Calculated properties

According to DFT-PBEsol, monoclinic magnesium metavanadate [C2/m] (under uniaxial strain of +0.8% in the [100] direction) has a cell volume per atom of 13.3 A^3/atom. In the lab, unstrained MgV2O6 (C2/m) shows a volume of 11.28 Å³/atom (diffraction).
According to PBE0@PBE, beta-tetrabromosilane (at 1 GPa) has a calculated bandgap energy of 6.13 eV.
At the DFT-PBE level, PbBi [C2/m] shows a density of electronic states g(E) within roughly 0.2 eV on either side of the Fermi level of 0.551 states/eV per atom.
At the revPBE level, tetragonal Bi2Cr2BaO [P4/mmm] shows a net spin moment of 0.99 μB/atom.
At the LAK level, rhombohedral SnPbY2O6 [R-3] shows an electron effective mass m* of 1.21 mₑ.
At the PET-OMat-S (machine-learned potential) level, tetragonal MoFeBa2Se6 [I4/m] shows a cell volume per atom of 26.0 A^3/atom.
At the DFT-r2SCAN level, delta-TiH2 [Fm-3m] (remark: without LO-TO splitting) shows a highest-frequency Γ mode without LO–TO splitting of 1323 1/cm.
According to MACE-MPA-0 (machine-learned potential), a two-dimensional structure of SnVSe3S (biaxial in-plane strain ε = -1.6%) has a strain energy Es of 3.998 meV atom⁻¹ and an average in-plane stress (tensile positive) of -1.056 N/m.
At the DFT-r2SCAN level, TiNb4VN6 [Pmm2] shows a density of electronic states g(E) within roughly 0.4 eV on either side of the Fermi level of 0.506 states/eV per atom.
According to DFT (LDA), MnPS3 [C2/m] (-1.5% uniaxial strain along [100]) has a net spin moment of 0.00 μB/atom.
According to DFT-r2SCAN, W3GeSi5 [Fmm2] (at 12 GPa) (remark: doubtful: the average over energy may be far from the value at the Fermi level itself, and can even change the other way) has a density of electronic states g(E) within roughly 0.2 eV on either side of the Fermi level of 0.068 states/eV per atom.
At the PBE+U level, monoclinic CrMn2SO7 [P2_1] shows a net spin moment of 0.46 μB/atom.
At the HSEsol level, cubic Ba2AsTaO6 [Fm-3m] shows a calculated smallest direct gap of 3.244 eV.
At the LAK level, tetragonal BiPb2ScO6 [P4/mmm] (remark: doubtful: it includes the strain energy of another functional's geometry) shows an E_f of -1.81 eV/atom.
According to PET-OMat-S (machine-learned potential), rhombohedral InBPAs [R3m] has a lowest q = 0 optical phonon frequency ν_opt (minus sign if imaginary) of 77.40 1/cm.
At the rev-vdW-DF2 level, tetragonal TaTiPb2O6 [P4/mmm] shows an E_f of -2.42 eV/atom.